formula & space group & case & method & remark & static dielectric constant ε$_0$ & expt. \\
\hline
YSc3O6 & R-3 & - & r2SCAN meta-GGA & - & 16.7 & - \\
AuLaO2 & R-3m & - & DFT (PBEsol) & - & 13.3 & - \\
alpha-AgGaO$_2$ & R$\bar{3}$m & - & r2SCAN meta-GGA & doubtful & 10.6 & - \\
BiSb$_3$Ge$_2$O$_{10}$ & P1 & - & DFT (PBEsol) & - & 24.9 & - \\
scandium tin tantalum oxide (ScSn$_2$TaO$_6$) & Amm2 & - & DFT (PBEsol) & - & 40.1 & - \\
rubidium potassium silver phosphide (RbKAgP) & P2$_1$/m & - & DFT (PBEsol) & doubtful & 11.8 & - \\
H$_4$PbNCl$_3$ & R3 & - & DFT (PBEsol) & - & 15.4 & - \\
Na3LiH4Se4 & P1 & - & r2SCAN meta-GGA & - & 4.9 & - \\
potassium silver cadmium sulfide (KAgCdS$_2$) & P2/c & - & r2SCAN meta-GGA & - & 9.2 & - \\
beryllium magnesium zinc sulfide (BeMgZn$_2$S$_4$) & P$\bar{4}$2m & -1% biaxial strain in the (100) plane & r2SCAN meta-GGA & - & 7.8 & - \\
scheelite-type SrMoO4 & I41/a & +1.5% biaxial strain in the (001) plane & r2SCAN meta-GGA & - & 9.5 & unstrained SrMoO4 (I41/a): static permittivity 9.49 (ceramic, microwave frequency) \\
AcKSe2 & R-3m & -1% biaxial strain in the (0001) plane & DFT (PBEsol) & - & 11.7 & - \\
ordered Ba$_{0.5}$Sr$_{0.5}$O$_2$ & Cmmm & - & r2SCAN meta-GGA & - & 18.5 & - \\
calcium zinc magnesium oxide (CaZnMg$_2$O$_4$) & Pmm2 & - & r2SCAN+D3(BJ)-ATM & - & 41.1 & - \\
LaTeO3F & P-1 & +0.5% uniaxial strain along [100] & DFT (PBEsol) & - & 9.4 & - \\
AuGeAs & R3m & - & DFT (PBEsol) & doubtful & 15.0 & - \\
defect stannite ZnIn2Se4 & I-42m & - & r2SCAN meta-GGA & - & 10.3 & - \\
Rb$_3$WO$_3$F$_3$ & R3 & on the lattice of K3WO3F3 & r2SCAN+D3(BJ) & - & 6.0 & - \\
NaBrF$_2$ & P6$_3$/mmc & - & DFT (PBEsol) & - & 6.1 & - \\
MgLu$_2$GeO$_6$ & R3 & -1.2% biaxial strain in the (0001) plane & r2SCAN meta-GGA & - & 12.8 & - \\
YSbO$_4$ & P2$_1$/c & - & r2SCAN meta-GGA & - & 19.1 & - \\
barium magnesium phosphide (BaMg$_5$P$_4$) & P$\bar{3}$m1 & +2.25% uniaxial strain along [1-100], other dimensions held & r2SCAN meta-GGA & - & 20.8 & - \\
Zr2TiPt3GeSi2 & Imm2 & +0.75% shear strain between [010] and [001] & r2SCAN meta-GGA & - & 20.2 & - \\
CsRbCdMg$_2$O$_4$ & Cm & - & r2SCAN meta-GGA & - & 12.5 & - \\
magnesium cadmium zinc sulfide (MgCd$_2$Zn$_3$S$_6$) & Pmm2 & - & DFT (PBEsol) & - & 8.9 & - \\
AgAlSiTeSe$_3$ & P1 & - & r2SCAN meta-GGA & - & 9.0 & - \\
Al$_2$Ga$_3$N$_3$O$_3$ & Pmm2 & - & r2SCAN+D3(BJ) & - & 8.6 & - \\
AgBC$_4$N$_4$ & P$\bar{4}$3m & -1% uniaxial strain along [001] & r2SCAN meta-GGA & - & 3.1 & - \\
AcInSe2 & P21/m & - & r2SCAN meta-GGA & - & 26.6 & - \\
strontium yttrium scandium oxide (Sr$_2$Y$_3$ScO$_8$) & Pmn2$_1$ & - & DFT (PBEsol) & - & 20.7 & - \\
KTlS & P3m1 & - & DFT-LDA & - & 9.7 & - \\
antifluorite Li$_2$O & - & +4.5% uniaxial strain along [001] & DFT (PBEsol) & - & 8.1 & Li2O (Fm-3m): static permittivity 8.06 (by infrared reflectivity, on a single crystal) \\